crystal; symmetry; case; theory; remark; V/N [Å3/atom]; experiment
ordered Cd0.5Zn0.5O; P3m1; -; GGA-PBEsol; -; 13.9; -
Sn3CuAu2; P63/mcm; +1% biaxial strain in the (0001) plane; GGA-PBE; -; 23.0; -
Sr2HfTiO6; P4/mmm; -; GGA-PBEsol; -; 12.8; -
SnSiO4; Cmmm; -; DFT-LDA; -; 9.7; -
SrPdO2; P4/mmm; -; GGA-PBEsol; -; 13.9; -
Fe; Fm-3m; -; GGA-PBE; doubtful; 10.3; volume 11.58 Å³/atom (diffraction)
Mo2HfN3; C2/m; -; PET-OMat-S (machine-learned potential); -; 10.7; -
TiWO4; P-4m2; -; GGA-PBEsol; -; 9.7; -
Cu7Mo6; R-3m; +2% biaxial strain in the (0001) plane; DFT-LDA; -; 13.0; -
C54-titanium disilicide; -; -1.2% biaxial strain in the (001) plane; PET-OMAD-S (machine-learned potential); -; 13.5; unstrained TiSi2 (Fddd): volume 14.14 Å³/atom (diffraction)
LiAlPtSn; F-43m; -; WC; -; 16.2; -
GeBiSb3S7; P3m1; -; DFT-LDA; -; 22.4; -
MoNb7N8; Pmm2; +0.8% biaxial strain in the (010) plane; PET-OMat-S (machine-learned potential); -; 10.9; -
L12 PtNi3; Pm-3m; -; GGA-PBE; -; 12.2; -
AuCl (aurous chloride); I41/amd; -; GGA-PBEsol; -; 24.7; -
GaH2F; P4/mmm; -; AM05; -; 11.5; -